Simulation summary

LaSc₂S₄I (space group P4/mmm, tetragonal) (-3% uniaxial strain along [100]) was studied in HSE03, where its computed band-gap energy equals 1.3 eV. Within PET-OMat-S (machine-learned potential), BiScO₃ (space group R3c, rhombohedral) is found to have a mean atomic volume of 14 Å³ per atom. As measured, BiScO3 (C2) has a volume of 13.73 Å³/atom (diffraction). Within CHGNet 0.3.0 (machine-learned potential), CsK3Cl4 (space group Pm-3m) (+1.6% biaxial strain in the (001) plane) is found to have a mean atomic volume of 36 Å³ per atom. Within rev-vdW-DF2, Sr₂Sn₂As₃Cl₃ (space group Cm, monoclinic) (-2.25% biaxial strain in the (100) plane) is found to have a computed E_g^dir of 0.586 eV. Within DFT (r2SCAN), GeSi₃ (space group P3m1, trigonal) (-1.5% biaxial strain in the (0001) plane) (remark: without LO-TO splitting) is found to have a highest-frequency Γ mode without LO–TO splitting of 515 cm-1. In the lab, Si0.75Ge0.25 (diamond-type random alloy, Fd-3m) shows a highest zone-centre phonon of 502 cm⁻¹ (film, 300 K, Raman scattering). ZrPtSe₄ (space group P3̄m1, trigonal) (+1.6% biaxial strain in the (0001) plane) was studied in DFT (r2SCAN), where its computed band-gap energy equals 0.0 eV. WMoO₆ (space group P4/n, tetragonal) (+2% uniaxial strain along [100]) was studied in DFT (PBEsol), where its lattice constant c equals 7.919 Å, its calculated density equals 5.682 g/cm3, its mean distance to the closest neighbouring atom equals 1.818 Å, its min. Mo–1NN distance equals 1.733 Å, its first-shell Mo bond distance (max.) equals 1.901 Å and its mean strain normal to the load axis equals -0.063 %. Within DFT (PBE), CdMgSTe (space group P3m1, trigonal) (remark: doubtful: it includes the strain energy of another functional's geometry) is found to have an E_form of -0.8 eV per atom. NiPt (space group P6̄m2, hexagonal) (+3.6% uniaxial strain along [0001]) was studied in DFT (r2SCAN), where its density of states within about 0.2 eV of the Fermi energy equals 1.306 states/eV per atom, its Fermi-surface average of v_F equals 2.975 10⁵ m/s, its spin polarisation near the Fermi level equals -71.81 %, its max. atomic spin moment m_s equals 0.923 μ_B and its σ_uniaxial (tensile > 0) equals 9.206 GPa. Measurements on unstrained Ni0.5Pt0.5 (alloy, Fm-3m) find an ordered moment of 0.28 μB (for Ni, magnetic diffuse neutron scattering). Within PBE+D3(BJ), Cs₂AgInCl₆ (space group Fm3̄m, cubic) (on the lattice of Cs2AgInBr6) is found to have a computed band-gap energy of 1.2 eV. Sr₃VMoO₇ (space group I4mm, tetragonal) was studied in MACE-MPA-0 (machine-learned potential), where its lowest zone-center optical phonon frequency (negative if imaginary) equals 64.74 cm-1. Within DFT (PBE), TiWRu₃Ni₃ (space group Pmm2, orthorhombic) (+4.5% biaxial strain in the (100) plane) is found to have a first-shell Ti bond distance (max.) of 2.833 Å and an out-of-plane strain ε_⊥ for the (100) orientation of -5.862 %.